Simulation summary

| Crystal | Symmetry | System | Method | Mean atomic volume [Å³ per atom] | lab value |
|---|---|---|---|---|---|
| As | R-3m | - | DFT (LDA) | 22.5 | As (Cmce): volume = 22.43 Å³/atom (diffraction) |
| SiIBr2 | C2/m | - | HSE06+D3 | 40.8 | - |
| C6H13ClN2 | Cmc21, No. 36 | - | MACE-MPA-0+D3(BJ) (machine-learned potential) | 9.3 | volume = 8.37 Å³/atom (120 K, diffraction) |
| HgF2 | Pnma, No. 62 | - | PET-MAD-S 1.6+D3(BJ) (machine-learned potential) | 12.8 | HgF2 (Fm-3m): volume = 14.17 Å³/atom (diffraction) |
| C3H9ISn | P21/m, No. 11 | - | PET-OMAD-S+D3(BJ) (machine-learned potential) | 12.2 | - |
| V2PdAuS4 | P-3m1, No. 164 | - | DFT-r2SCAN | 16.4 | - |
| ordered Ge0.5Si0.5O2 | I41md, No. 109 | +3% biaxial strain in the (001) plane | rigid-ion Morse (force field) | 9.3 | - |
| Ta4Au | Fmmm, No. 69 | +1.6% biaxial strain in the (001) plane | DFT-r2SCAN | 18.2 | - |
| Mn3CuAl4 | Pmmm, No. 47 | +2.4% biaxial strain in the (001) plane | SevenNet-l3i5 (machine-learned potential) | 13.1 | - |
| Ag2CdGeS3Te | Pm, No. 6 | - | DFT-PBEsol | 24.3 | - |
| ordered ZnS0.5Se0.5 | Pmmn, No. 59 | - | DFT-r2SCAN | 17.5 | - |
| Sc3CoGa | P63/mmc, No. 194 | - | DFT-r2SCAN | 19.6 | - |
| K2CdGeSe3S | Cmm2, No. 35 | - | DFT-r2SCAN | 27.1 | - |
| CdHg2Zn2Se5 | R3m, No. 160 | R3m order with 0% unlike pairs | DFT-r2SCAN | 26.7 | - |
| PtSi | P63/mmc, No. 194 | - | DFT-PBEsol | 15.7 | PtSi (Pnma): volume = 14.95 Å³/atom (diffraction) |
| MnPtNi2N | P4/mmm, No. 123 | spins parallel | N12 | 10.8 | - |